Li3AlMo2O6(AsO4)2 (P-1): calculated and measured properties

### Volume
| source | value | notes |
|---|---|---|
| experiment | 11.31 Å³/atom | 298 K, diffraction |
| MACE-MPA-0 (machine-learned potential) | 11.77 Å³/atom | calculated |
| SevenNet-0+D3(BJ) (machine-learned potential) | 11.29 Å³/atom | calculated |
| DFT-PBE | 11.6 Å³/atom | calculated |
| DFT-r2SCAN | 11.14 Å³/atom | calculated |